First-principles data

r2SCAN run on NaEuYF6 [P3] finished: E_form = -4.04 eV per atom
r2SCAN run on Ra3Er4O9 [R-3] finished: calculated density = 9.11 g/cm3, decomposition energy (negative if stable) = -40 meV atom⁻¹
PBE against the same mixture run on LiMgFeH7 [Pmn2_1], compare: mixture finished: PBE decomposition energy Ed (compound minus competing-phase mixture) = 27 meV atom⁻¹
r2SCAN+rVV10 run on MnAlSb2O6 [P-1] finished: E_form = -2.07 eV per atom
an optimally tuned hybrid with spin-orbit coupling run on LiInS2 [Cm] finished: theoretical VBM–CBM gap = 3.49 eV [experiment: LiInS2 (Pna21): band gap 3.56 eV (295 K, optical transmittance)]
r2SCAN run on SrLaMgOsO6 [R3] finished: net magnetization = 0.00 μ_B/atom
r2SCAN run on MgSbO2Cl [P2_1/c], without spin polarization finished: V/N = 17.1 Å3/atom
HSE06 run on Rb4S3 [Pmmm] finished: theoretical VBM–CBM gap = 2.48 eV
HSE06 run on Ag2SiP2 [I-42d] finished: theoretical Eg^dir = 0.63 eV
PBE run on Cs2CdI4 [P2_1/m] finished: net magnetization = 0.00 μ_B/atom
r2SCAN run on BaNi2As4 [Immm] finished: theoretical VBM–CBM gap = 0.00 eV
DD-r2SCANH with spin-orbit coupling run on RbNaCdO2 [I-4m2] finished: theoretical VBM–CBM gap = 3.42 eV
r2SCAN run on Sc2Ni3CuSi4 [P-4m2] finished: net magnetization = 0.00 μ_B/atom
PBE run on A15 V3As [Pm-3n] finished: E_form = -0.45 eV per atom
r2SCAN+U run on Be2CoCrO4 [R-3m] finished: V/N = 8.8 Å3/atom
HSE06 run on NaP2N3H2 [P31m] finished: V/N = 13.6 Å3/atom
PBEsol+DMFT at 600 K run on Sr2CuO3 [Immm], double counting: following, kelvin: 600 finished: proportion of states on the magnetic ions at that gap's poorer edge = 47 %
r2SCAN+U run on RbNiF3 [P6_3/mmc] finished: V/N = 15.7 Å3/atom
AFQMC on cohesion (against r2SCAN+rVV10) run on Cu2MgS2 [P-3m1] finished: ΔE_coh (AFQMC − DFT) = -0.29 eV per atom
r2SCAN run on SrPd2GaAl [I4mm] finished: V/N = 20.3 Å3/atom
r2SCAN+U run on CoV2O5F2 [C2/c] finished: lower of the donor d fraction at the top of the valence band and the acceptor d fraction at the bottom of the conduction band = 80 %
r2SCAN+rVV10 run on Li2Nb3Tc3Te6 [P-6] finished: calculated density = 6.83 g/cm3, E_coh = 4.71 eV per atom
PBE run on CsFeGeO4 [Cm] finished: maximum atomic magnetic moment μ_max = 3.55 μB, spontaneous magnetization = 0.00 T, energetic preference for ferromagnetism over the lowest-lying alternative ordering = -52.2 meV per magnetic atom
r2SCAN+U run on MnTaNbO6 [P4_2nm] finished: lower of the donor d fraction at the top of the valence band and the acceptor d fraction at the bottom of the conduction band = 52 %
r2SCAN+U run on Fe3CrO6 [P1] finished: calculated density = 4.85 g/cm3, decomposition energy (negative if stable) = 54 meV atom⁻¹
r2SCAN+D4 run on Sb2Te2Se [P-3m1] finished: net magnetization = 0.00 μ_B/atom
r2SCAN+U run on NaNiF3 [Pnma] finished: maximal altermagnetic spin-splitting energy = 0.09 eV, average altermagnetic (AM) splitting of opposite-spin bands = 0.008 eV, energy by which the lowest altermagnetic ordering is favored over its best non-AM competitor = 6.4 meV per magnetic atom
DD-r2SCANH with spin-orbit coupling run on KSbO2 [C2/c] finished: DD-r2SCANH minimum direct gap minus fundamental gap = 0.00 eV
PBE force theorem, Monte Carlo run on TiFe [Cmmm], transition: Curie finished: Curie temperature from the magnetic force theorem = 362 K
r2SCAN+D4 run on AsCl5 [Cmm2] finished: V/N = 30.3 Å3/atom
r2SCAN+rVV10 run on ordered Cs0.5Rb0.5CrBr3 [P4/mmm] finished: V/N = 29.1 Å3/atom
r2SCAN run on RbFeCl3 [P6_3/mmc] finished: E_form = -1.61 eV per atom